1. tetragonal silver selenogallate in P-4m2: WC (remark: doubtful: it includes the strain energy of another functional's geometry) enthalpy of formation -0.4 eV atom⁻¹; vs lab value: AgGaSe2 (I-42d): formation enthalpy -239.4 kJ/mol (298 K, EMF)
2. YScAlN3 in P3m1: LAK calculated energy gap 1.0 eV
3. trigonal cesium titanium(IV) chloride in P-3m1: PBEsol cell volume per atom 29 A^3/atom; vs lab value: Cs2TiCl6 (Fm-3m): volume 29.64 Å³/atom (diffraction)
4. HfZrS4 in P2/m, -3% uniaxial strain along [010], other dimensions held: CAM-B3LYP calculated energy gap 4.1 eV
5. monoclinic BaMgPO4F in C2/c: HSE06 (remark: doubtful) direction-averaged hole mass mh (harmonic mean) 2.247 mₑ
6. tetragonal MoGe in P4/nmm: PET-OMAD-S (machine-learned potential) cell volume per atom 15 A^3/atom
7. tetragonal LiCd2GaTe4 in I-42m, under 6 GPa: DD-RSH-CAM calculated energy gap 2.7 eV
8. orthorhombic ZrSi2C3 in Imm2, (100) biaxial strain, ε∥ = -3.6%, ε⊥ = 0: r²SCAN-L energy difference ΔE with respect to the unstrained lattice 52.62 meV/atom, mean in-plane stress σ∥ (positive = tensile) -20.37 GPa
9. In10PN in P2/m: PBEsol bulk elastic modulus 47 GPa
10. tetragonal BaPtSn2Si in I4mm: r2SCAN calculated energy gap 0.0 eV
11. tetragonal Rh2PdSn in I4/mmm: PET-MAD-S 1.6 (machine-learned potential) cell volume per atom 15 A^3/atom
12. trigonal Sn4HfS4Se6 in P3m1: PET-OMAD-S+D3(BJ) (machine-learned potential) G_VRH 24.07 GPa, modulus of elasticity (Hill average) 60.82 GPa, elastic stiffness c11 117.9 GPa, elastic stiffness c12 34.74 GPa, elastic stiffness c13 23.95 GPa, elastic stiffness c33 40.65 GPa